First-principles data

- vanadium cobalt aluminum oxide VCo2AlO6 (R3, rhombohedral): DFT (r2SCAN) magnetic moment 0.4 Bohr magnetons per atom
- ordered W0.75Mo0.25S0.5Te1.5 (Pm, monoclinic), uniaxial strain ε = -2.4% along [100]: r2SCAN+D3(BJ) lattice parameter along the a axis 6.106 Å, b 3.416 Å, length of lattice vector c 13.87 Å, ρ 8.477 g/cm³, nearest-neighbor distance averaged over all atoms 2.581 Å, minimum first-shell distance around W 2.396 Å
- palladium nickel germanide PdNiGe2 (Pmn2_1, orthorhombic), uniaxial [010] strain of +3%, laterally clamped: DFT (PBE) nearest-neighbor distance averaged over all atoms 2.457 Å, minimum first-shell distance around Ni 2.458 Å, maximum first-shell bond length around nickel 3.071 Å
- zinc blende GaAs, (001) biaxial strain, ε = +1.5%: revPBE E(ε) − E(0) 3.198 meV atom⁻¹, direction-averaged in-plane stress σip (positive for tension) 1.397 GPa
- Mg2SnPBr3 (P4/mmm, tetragonal): SevenNet-l3i5 (machine-learned potential) average volume per atom 26 A^3/atom
- ordered Sn0.75Si0.25O2 (R-3, rhombohedral): DFT (PBE) (remark: doubtful: it includes the strain energy of another functional's geometry) E_form -1.7 eV/atom
- HfZrCN (P21/m): PW91 density of states within about 0.4 eV of the Fermi energy 0.242 states/eV per atom
- ordered W0.5Mo0.5N (P3m1, trigonal), under biaxial strain of +3% in the (10-10) plane, other dimensions fixed: DFT-LDA E(ε) − E(0) 47.93 meV atom⁻¹, direction-averaged in-plane stress σip (positive for tension) 21.04 GPa
- aluminum oxide Al2O3 (R3m, rhombohedral): DFT-LDA theoretical VBM–CBM gap 4.3 eV; vs experiment: Al2O3 (α, R-3c): band gap = 8.8 eV (300 K)
- IrAgCuIn intermetallic (Pmmm, orthorhombic): vdW-DF-cx theoretical VBM–CBM gap 0.0 eV
- potassium silver manganese fluoride K2AgMnF6 (Fm-3m, cubic), cell parameters taken from Rb2AgMnF6: DFT-LDA theoretical VBM–CBM gap 0.0 eV
- zirconium niobium nitride ZrNb2N3 (P-3m1, trigonal), cell parameters taken from TiNb2N3: DFT (PBE) nearest-neighbor distance averaged over all atoms 2.172 Å, average Zr-site bond length (6 nearest neighbors) 2.210 Å
- hafnium oxide HfO2 (P4_2/nmc, tetragonal), (110) biaxial strain, ε = -1%: GW (G0W0@PBE) theoretical Eg^dir 6.315 eV; vs experiment: unstrained HfO2 (phase not stated): smallest direct gap = 5.9 eV
- tetragonal PbTiO3 (P4mm), +0.8% biaxial strain in the (001) plane: DFT (PBEsol) average volume per atom 13 A^3/atom; vs experiment: unstrained PbTiO3 (P4mm): volume = 12.66 Å³/atom (90 K, diffraction)
- SbTaS4 (Cm, monoclinic): DFT-LDA density of states within about 0.2 eV of the Fermi energy 0.290 states/eV per atom
- Ga2Al2As3Sb (Pm): MACE-MPA-0 (machine-learned potential) lowest ω_opt(Γ) (< 0 if imaginary) 60.17 1/cm
- ordered In0.6Ga0.4P (R3m, rhombohedral): GFN1-xTB (tight binding) lowest ω_opt(Γ) (< 0 if imaginary) 37.11 1/cm
- otavite (CdCO3) (R-3c): PBE0 theoretical Eg^dir 6.337 eV
- indium gallium nitride In5GaN6 (P3m1, trigonal): PET-OMat-S (machine-learned potential) average volume per atom 15 A^3/atom
- zirconium niobium nitride Zr2NbN3 (Immm, orthorhombic): rev-vdW-DF2 density of states within about 0.2 eV of the Fermi energy 0.359 states/eV per atom
- titanium hafnium molybdenum carbide Ti2HfMoC4 (C2/m, monoclinic), uniaxial strain ε = -2.4% along [010]: rSCAN density of states within about 0.2 eV of the Fermi energy 0.323 states/eV per atom
- ordered AlP0.5As0.5 (Cm, monoclinic): DFT (PBEsol) minimum first-shell distance around As 2.446 Å, maximum first-shell bond length around arsenic 2.459 Å
- nickel oxide NiO, 2D form, +1.2% in-plane uniaxial strain perpendicular to the shortest lattice vector: RPBE work function Φ 4.4 eV
- ordered Si0.1Ge0.9 (Imm2, orthorhombic): SCAN theoretical VBM–CBM gap 0.4 eV